Simulation summary

Compound  Space group  Case  Functional  Result  measured
Ba5In4S7Te4  Imm2, No. 44  +1% (001) biaxial strain  revPBE+D3(BJ)  computed direct gap Eg,dir 1.219 eV  unstrained Ba5In4S7Te4 (Imm2): band gap 2.13 eV (optical absorption edge)
BiO3Sc  R3m, No. 160  -  LDA  ΔHf -2.70 eV atom⁻¹  -
InLiTe2  P3m1, No. 156  -  LAK  computed E_gap 0.36 eV  InLiTe2 (tetragonal, I-42d): band gap 1.5 eV (direct)
Al2AsB4N5  P3m1, No. 156  at p = 6 GPa  PBE+D3(BJ)  volume 9.6 Å³/atom  -
Pd  Fm-3m, No. 225  -  r²SCAN  volume 15.0 Å³/atom  volume 14.75 Å³/atom (diffraction)
CoNbSe4  P-6m2, No. 187  -  rev-vdW-DF2  volume 20.2 Å³/atom  -
C7Si6Sn  R3m, No. 160  -3% uniaxial strain parallel to [1-100]  GFN1-xTB (tight binding)  computed direct gap Eg,dir 2.375 eV  -
AgIn2Sn  P4/mmm, No. 123  -  GGA-PBE  electronic DOS in a window of about ±0.2 eV centered on the Fermi energy 0.431 states/eV per atom; ⟨vF⟩ 7.960 10⁵ m/s  -